DFT results

Q: What does G0W0 from PBE give for Tl2SnS3 (C2/m) (on the r2SCAN+rVV10 structure)?
A: The calculated smallest direct band-gap energy Eg,dir is 1.71 eV.
Experimentally, Tl2SnS3 (C2/m) has a band gap of 1.44 eV (monoclinic).

Task: estimate the B3LYP result for monoclinic K2AgIn3Se6 (C2/c).
Answer: calculated smallest direct band-gap energy Eg,dir 2.19 eV

Task: estimate the HSEsol result for FeGa3 (P42/mnm).
Answer: calculated smallest direct band-gap energy Eg,dir 1.52 eV

Q: What does CAM-B3LYP give for α-FeP4 (P21/c) (r2SCAN-optimized structure)?
A: The calculated smallest direct band-gap energy Eg,dir is 4.85 eV.
Measurements on it find a band gap of 0.32 eV (monoclinic, 300 K, thermal gap, twice the resistivity activation energy, resistivity vs temperature).

Q: What does hybrid DFT (HSE06) give for tetragonal La2O2Te (I4/mmm) (r2SCAN-optimized structure)?
A: The calculated smallest direct band-gap energy Eg,dir is 3.06 eV.

Task: estimate the rVV10 result for α-CdSO4.
Answer: calculated smallest direct band-gap energy Eg,dir 3.20 eV

Q: What does QSGW give for monoclinic Li2In2GeSe6 (Cc) (using the r2SCAN-rVV10 relaxed structure)?
A: The calculated smallest direct band-gap energy Eg,dir is 3.16 eV.
Experimentally, Li2In2GeSe6 (Cc) has a band gap of 2.3 eV (powder).

Task: estimate the r2SCANh result for gamma-Ag2WO4 (Fd-3m) (r2SCAN-optimized structure).
Answer: calculated smallest direct band-gap energy Eg,dir 3.00 eV
As measured, it has a band gap of 3.21 eV (powder, diffuse reflectance).